As measured, MnS (Fm-3m) at ambient pressure has a volume of 17.82 Å³/atom (diffraction). At the SevenNet-l3i5 (machine-learned potential) level, alpha-MnS (space group Fm-3m) (at 12 GPa) (remark: not the ground state) shows a volume per atom of 12.9 A^3/atom. In the lab, HfZn2 (Fd-3m) shows a band gap of 0 eV (cubic Laves, MgCu2 type, a metal, no gap). According to r2SCAN, C15 HfZn2 (space group Fd-3m) has a theoretical band gap of 0.00 eV.